Computed values

According to DFT-PBEsol, CrPt2CoO4 (C2/m, monoclinic) (+1.5% equibiaxial strain in (001), other strain components zero) has an average distance from each atom to its closest neighbor of 1.954 Å, a distance from oxygen to the closest atom in its first coordination shell of 1.926 Å and a longest center-to-vertex distance in the O coordination polyhedron of 2.026 Å.
At the DFT-PBEsol level, titanium dioxide (P42/mnm, tetragonal) (at the lattice parameters of VO2) shows an average distance from each atom to its closest neighbor of 1.896 Å and an avg. NN distance at the Ti site (6 neighbors) of 1.908 Å.
According to DFT-PBE, cubic perovskite potassium niobate has an a-axis lattice constant of 4.019 Å, a ρ of 4.606 g/cm³, an average distance from each atom to its closest neighbor of 2.176 Å, a distance from oxygen to the closest atom in its first coordination shell of 2.009 Å and a longest center-to-vertex distance in the O coordination polyhedron of 2.009 Å. In experiments on it, a = 4.023 Å (cubic) and the density is 4.634 g/cm³ (cubic perovskite, calculated from crystal structure).
According to DFT-PBEsol, Ba2ZrSnO6 (P4/mmm, tetragonal) (+3% (100) biaxial strain) has a calculated lowest direct band-gap energy E_dir of 1.994 eV. In the lab, unstrained BaZr0.5Sn0.5O3 (alloy, Pm-3m) shows a band gap of 4.2 eV (UV-vis diffuse reflectance at room temperature).
At the DFT-PBE level, C5Si9 (R3m, rhombohedral) shows a density of states within about 0.4 eV of the Fermi energy of 0.226 states/eV per atom.
According to DFT (LDA), CdI2-type titanium ditelluride (at the lattice parameters of HfTe2) has a density of states within about 0.2 eV of the Fermi energy of 0.506 states/eV per atom and an avg. Fermi velocity v_F of 3.531 10⁵ m/s.
According to DFT (LDA), LaLuY2O6 (I-42m, tetragonal) (remark: doubtful: it includes the strain energy of another functional's geometry) has an E_form of -3.55 eV/atom.
At the LDA (VWN) level, a 2D form of zirconium diselenide shows a calculated band gap E_g of 0.31 eV.
According to DFT-HSE06, Bi2ScAlO6 (P-6m2, hexagonal) has a calculated lowest direct band-gap energy E_dir of 2.739 eV.
At the DFT-PBE level, body-centered cubic strontium shows a V/N of 53.8 A^3/atom. Experimentally, Sr (Fm-3m) has a volume of 56.32 Å³/atom (diffraction).
According to DFT (LDA), V2SbTe2 (P63/mmc, hexagonal) (at the lattice parameters of Ni2SbTe2) has a density of states within about 0.2 eV of the Fermi energy of 1.039 states/eV per atom, a DOS spin polarization near E_F of 77.70 % and a largest on-site spin moment of 0.567 Bohr magnetons.
At the BLYP level, GeS (Fm-3m) (on the lattice of GeSe) shows a calculated lowest direct band-gap energy E_dir of 0.662 eV. When unstrained GeS (Pnma) is measured, the smallest direct gap is 1.6 eV (single crystal, room-temperature absorption).
According to DFT-r2SCAN, aluminum antimonide (Pmmn, orthorhombic) (+1.6% (100) biaxial strain) (remark: doubtful) has a V/N of 23.9 A^3/atom. Experimentally, unstrained AlSb (F-43m) has a volume of 28.86 Å³/atom (diffraction).
At the PET-OMat-S+D3(BJ) (machine-learned potential) level, LiBiTeO6 (Imma, orthorhombic) (+0.5% (001) biaxial strain) shows a V/N of 15.9 A^3/atom.
At the DFT-PBEsol level, KLiBi2O6 (R32) shows an a-axis lattice constant of 5.745 Å, a unit-cell parameter c of 14.27 Å, a ρ of 6.841 g/cm³, an average distance from each atom to its closest neighbor of 2.154 Å, a distance from bismuth to the closest atom in its first coordination shell of 2.092 Å and a longest center-to-vertex distance in the Bi coordination polyhedron of 2.146 Å.
According to B3LYP, CdVO3 (Cmmm, orthorhombic) has a calculated band gap E_g of 2.00 eV.
At the DFT-r2SCAN level, D023 hafnium trialuminide (I4/mmm, tetragonal) (at p = 10 GPa) shows an a-axis lattice constant of 3.879 Å, a unit-cell parameter c of 16.61 Å, a ρ of 6.898 g/cm³, an average distance from each atom to its closest neighbor of 2.744 Å, a distance from hafnium to the closest atom in its first coordination shell of 2.745 Å and a longest center-to-vertex distance in the Hf coordination polyhedron of 2.906 Å. Experiment gives HfAl3 (I4/mmm) at ambient pressure a = 3.99, c = 17.15 Å (X-ray diffraction) and a density of 6.31 g/cm³ (X-ray).
According to DFT-PBEsol, NbRe3S4Te4 (R3m, rhombohedral) has a V/N of 21.6 A^3/atom.
At the MACE-MPA-0 (machine-learned potential) level, Co3Ag3Sn2 (Pmm2, orthorhombic) shows an incompressibility of 87 GPa.
At the PET-OMAD-S (machine-learned potential) level, fluorite-type cobalt disilicide shows a wavenumber of the lowest-lying optical phonon at the Brillouin zone centre (negative if imaginary) of 330.1 cm⁻¹.
At the DFT-r2SCAN level, zinc-blende InP (F-43m) shows a calculated band gap E_g of 1.04 eV. In experiments on it, the band gap is 1.35 eV (sphalerite, at Γ).
According to AM05, cubic cadmium fluoride has a calculated lowest direct band-gap energy E_dir of 3.491 eV. When it is measured, the smallest direct gap is 8.7 eV.
According to DFT-r2SCAN, Ge9SnSi2 (Cm, monoclinic) (+3% [010] uniaxial strain) has an a-axis lattice constant of 14.92 Å, a lattice constant b of 4.137 Å, a unit-cell parameter c of 9.577 Å, a ρ of 4.850 g/cm³, an average distance from each atom to its closest neighbor of 2.450 Å and a distance from tin to the closest atom in its first coordination shell of 2.593 Å.
At the revPBE level, MgCd3Se4 (P3m1) shows a C33 of 65.72 GPa and a C44 of 12.37 GPa.
At the DFT-PBE level, ScAlN2 (Pna21) shows a V/N of 12.4 A^3/atom.
At the WC level, zinc-blende aluminum phosphide shows a harmonic mean of the directional hole effective masses of 0.341 m₀.
According to DFT-PBE, ordered Ga0.5Al0.5N (Cm, monoclinic) (-3.6% equibiaxial strain in (100), other strain components zero) has a harmonic mean of the directional hole effective masses of 0.654 m₀, an E(ε) − E(0) of 45.79 meV per atom and a mean in-plane stress σ_∥ (positive = tensile) of -19.61 GPa.
According to DFT-PBE, ordered Sn0.8Ge0.2S0.6Te0.4 (R3m, rhombohedral) (-0.5% (0001) biaxial strain) (remark: doubtful: the gap is so narrow that the bands may be crossed or inverted) has a calculated lowest direct band-gap energy E_dir of 0.263 eV.
At the PET-MAD-S 1.6 (machine-learned potential) level, TiSn3O8 (Immm, orthorhombic) (-1.5% [100] uniaxial strain) shows a wavenumber of the lowest-lying optical phonon at the Brillouin zone centre (negative if imaginary) of 98.27 cm⁻¹.
At the DFT-PBE level, PtNi3Ge4 (P21/m, monoclinic) shows a V/N of 14.6 A^3/atom.
At the GW (G₀W₀@PBE) level, LiSbS2 (R-3m, rhombohedral) (at the lattice parameters of LiSbSe2) shows a calculated band gap E_g of 1.40 eV.
At the PET-OMat-S (machine-learned potential) level, Ni4AgCuSn2 (R-3m, rhombohedral) (+2.25% [0001] uniaxial strain) shows a V/N of 14.2 A^3/atom.